Simulation summary

LiBiSnS4 in No. 126, (1 0 3) surface by r2SCAN+rVV10 → surface energy σ 0.3 J m-2
SrSnTeO6 in No. 149 by r²SCAN → phonon thermal conductivity κph in the direction where it is highest, from the Boltzmann equation with r2SCAN at 300 K 9.95 W m-1 K-1
SnGe3O8 in Immm, (121) surface by r²SCAN → surface energy σ 1.3 J m-2
zinc-blende CdTe in F-43m by r2SCAN+rVV10, at 300 K with vibrations → vibrationally corrected r²SCAN volume at 300 K 34.81 Å3/atom; vs measured: volume 34.01 Å³/atom (diffraction)
Mo2C8O2NCl4 in No. 38 by r2SCAN+rVV10 (remark: the magnetic order is undecided) → net magnetic moment μ 0.0 Bohr magnetons per atom
Hg4Ga2Te6IBr in No. 1 by r²SCAN → r2SCAN high-frequency relative permittivity 8.82
VCr3Si in No. 160, (10-14) surface by r²SCAN (remark: may be polar) → surface energy σ 2.5 J m-2
Li4In3AlGe4 in No. 215 by r2SCAN+rVV10 → formation enthalpy -0.3 eV atom⁻¹
AgAuSiSe3 in No. 9 by r2SCAN+rVV10 → shear modulus 14 GPa, modulus of elasticity in tension 37 GPa
YGeAsO6 in No. 163 by r²SCAN → r2SCAN high-frequency relative permittivity 3.65
GdAl(BO3)2 in No. 72, temperature: 300 by r²SCAN → four-phonon scattering fraction for heat-carrying modes at 300 K from the Boltzmann transport equation with r2SCAN 7.2 %, phonon mean free path at 50% cumulative lattice thermal conductivity at 300 K (BTE, r2SCAN) 25.2 nm
LiMoAsO4F2 in P21212 by r2SCAN+rVV10 → net magnetic moment μ 0.0 Bohr magnetons per atom
RbPbNb3WO12 in R3m, (10-14) surface by r²SCAN → surface energy σ 0.7 J m-2
Ta5AlGe2 in I4/mcm by r²SCAN → formation enthalpy -0.4 eV atom⁻¹
KAsP2O7 in P21/c by HSE06, on the structure from r2SCAN, of the electrons alone, at long wavelengths → birefringence Δn calculated with HSE06 0.182, refractive index n (HSE06) 1.546
Mg4Ni6Ge2AsO16 in No. 166 by r2SCAN+U (remark: the magnetic order is undecided) → net magnetic moment μ 0.4 Bohr magnetons per atom
Ca3V2O8 in No. 12 by HSE06 → calculated minimum direct band gap 5.33 eV, density ρ 3.41 g/cm³, energy above the convex hull of competing phases 10 meV/atom; vs measured: Ca3V2O8 (II, trigonal, R3c): density 3.172 g/cm³; Ca3V2O8 (R3c): optical gap 3.5 eV (fundamental absorption boundary, optical absorption)
CuZn2GaTe4 in No. 82 by r²SCAN → density ρ 5.75 g/cm³, energy above the convex hull of competing phases 6 meV/atom, E_coh 2.79 eV atom⁻¹
KAuS in C2/m by HSE06 → calculated E_gap 2.6 eV
Sc4As3Te in No. 194 by r²SCAN → shear modulus 57 GPa, modulus of elasticity in tension 140 GPa
ZrTaB4 in No. 166 by the bands' velocities (r2SCAN, with PBEsol's spin-orbit correction) → unscreened plasma frequency (r2SCAN, spin-orbit corrected where applicable) 3.62 eV
Mg4Cu4InSn3 in No. 215 by r²SCAN → net magnetic moment μ 0.0 Bohr magnetons per atom
MgPdO3 in No. 148, wavelength: 193 by HSE06 with independent particles, at long wavelengths → static refractive index (HSE06, independent-particle approximation) 2.43, static birefringence Δn (HSE06, IPA) 0.067
MnFeRu2Ga2 in No. 164 by r²SCAN → density ρ 9.35 g/cm³, energy above the convex hull of competing phases 63 meV/atom, E_coh 4.60 eV atom⁻¹, N(EF) 0.41 per eV per atom
LiZrRhSn in F-43m by r2SCAN+rVV10 → calculated E_gap 1.5 eV
RbAgCdTe2 in Pnma by HSE06+D3 → V/N 31 Å3/atom
SbAsS3 in Cmc21 by HSE06 → calculated minimum direct band gap 1.24 eV
SF4 in No. 13 by r2SCAN+rVV10 → formation enthalpy -1.8 eV atom⁻¹
Nb2Si3As in No. 99, spin-orbit: if heavy by r²SCAN → r2SCAN resistivity of a square wire of width 8 nm at 300 K, including any spin-orbit correction 40.5 μΩ·cm
GaAl3Sb4 in P-43m, temperature: 300 by Boltzmann equation in r2SCAN+rVV10 → r2SCAN BTE lattice thermal conductivity at 300 K, averaged over x, y and z 41.29 W m-1 K-1, minimum over directions of the lattice thermal conductivity κl at 300 K from r2SCAN Boltzmann transport 41.29 W m-1 K-1, ratio of maximum to minimum directional lattice thermal conductivity at 300 K from the Boltzmann transport equation with the r2SCAN functional 1.00, mode-averaged phonon linewidth normalized by frequency at 300 K in r2SCAN with van der Waals corrections 0.3 %, coherence fraction κC/(κP + κC) at 300 K from r2SCAN BTE calculations 0.39 %
CuMo2O7 in No. 13 by r2SCAN+U → V/N 15 Å3/atom
Hg3V2O6 in P-1, carriers: electrons by HSE06 → HSE06 electron effective mass along the lightest direction 0.34 m_e, maximum eigenvalue of the electron effective mass tensor at the HSE06 level 1.71 m_e, assured electron density-of-states effective mass (HSE06) 0.88 m_e, electron complexity factor (HSE06) 1.7, assured Fermi surface complexity factor for electrons from HSE06 1.7, HSE06 minimum direct CB1–CB2 splitting near the CBM 0.07 eV